First-principles data

Formula	Space group	Case	Method	Calculated energy gap [eV]	observed
Al4N3As	Amm2	-	DFT-PBE	0.0	-
Ga3Nb3N8	P-6	-	DFT (LDA)	0.5	-
NbYO4	P2/c	(001) facet, 10.5 Å film	DFT (LDA)	3.4	bulk NbYO4 (C2/c): band gap 4.1 eV (powder, absorption edge and luminescence excitation)
Al2CTe	R3m	(11-20) facet, 11.0 Å film	HSE06@PBE	1.3	-
TaHfSi4	P21/m	-	DFT-r2SCAN	0.0	-
Li3As	Fm-3m	(110) facet, 10.8 Å film	HSE03	1.4	-
AlLa2ScO6	R-3	-	HSEsol	6.2	-
CdI2-type PtSe2	-	2D sheet, 2 layers	LDA (VWN)	0.2	PtSe2 (1T, P-3m1): optical gap 0.83 eV (few layers, 2 layers, 4.5 K, spectroscopic ellipsometry)
Mg3Cd	-	(0001) film, about 10 Å thick	WC	0.0	-
2H-AlP	-	-	PBE0@PBE	3.3	AlP (phase not stated): band gap 2.45 eV (approximate)
BiSbTe3	P2/m	2D sheet, 1 layer	HSE06@PBE	1.2	-
Nb2As3P	Cm	(010) facet, 6.7 Å film	DFT-HSE06	0.0	-
NiCoSi2	Pmc21	(010) facet, 11.6 Å film	DFT-PBEsol	0.0	-
Cu3Se2	P-421m	-	r2SCAN+D3(BJ)	0.0	-
Ga3P2As	Imm2	(010) facet, 17.8 Å film	HSE06@PBE	1.6	-
W4S5Se3	Cm	2D sheet, 2 layers	HSE06@PBE	1.7	-